Computed values

When GaIn4N6Sc (space group Cm) (same cell size and shape as In4GaAlN6) is calculated with HSE06, the computed band gap is 2.19 eV. When HfMoO5 (space group I4mm) is calculated with PBE, the enthalpy of formation is -2.43 eV atom⁻¹. We ran PBE on Be2CCaS (space group P3m1) (biaxial ε∥ = +3.6%, (0001) plane) and found that its strain component in the direction normal to (0001) is -1.423 %. We ran PBE on HfC (hafnium monocarbide) (space group P63mc) (remark: without LO-TO splitting) and found that its maximum zone-center phonon frequency (no LO-TO splitting) is 653 cm⁻¹. When zinc-blende indium(III) antimonide (space group F-43m) is calculated with PET-MAD-S 1.6+D3(BJ) (machine-learned potential), the volume per atom is 34.4 A^3/atom. In experiments on it, the volume is 33.98 Å³/atom (diffraction). We ran MACE-MPA-0 (machine-learned potential) on Ag5PdSn2 (space group Pmm2) and found that its minimum optical phonon frequency ω_min at the Γ point (imaginary modes negative) is 39.42 cm⁻¹. When GeNi3PdSi3 (space group Pm) (at p = 12 GPa) is calculated with PBE, the volume per atom is 12.5 A^3/atom. We ran vdW-DF2 on a 2D sheet of ReSe4Zr and found that its average DOS within approximately ±0.2 eV of the Fermi level is 0.368 states/eV per atom. When ideal beta-cristobalite germania (biaxial ε∥ = +2%, (110) plane) is calculated with PET-OMat-S (machine-learned potential), the volume per atom is 21.7 A^3/atom. As measured, unstrained GeO2 (P42/mnm) has a volume of 9.26 Å³/atom (diffraction). When FeMnPt2 (space group Pmmm) (uniaxially strained by +0.8% along [010]) is calculated with PBE, the longest Fe–neighbour distance in the first coordination sphere is 2.769 Å and the average lateral strain is -0.301 %. We ran PBEsol on Ge2MgO4Zn (space group P3m1) and found that its density ρ is 4.459 g cm⁻³, its average nearest-neighbor distance is 2.011 Å, its unit-cell edge length a is 3.237 Å, its lattice parameter c is 12.27 Å and its average nearest-neighbor distance at the 4-coordinate Ge site is 2.237 Å. We ran PBEsol on GePtSeTe (space group P4/mmm) and found that its volume per atom is 20.8 A^3/atom. We ran PW91 on AgCu2Sb (space group P3m1) and found that its enthalpy of formation is 0.19 eV atom⁻¹. When CuNi7 (space group Fm-3m) is calculated with EAM (force field), the bulk modulus B is 175 GPa. We ran HSEsol on Cd2SSe (space group Cm) and found that its computed band gap is 1.60 eV. We ran PBE+D4 on Al2As2KLa (space group Pm) and found that its computed min. direct gap is 0.216 eV.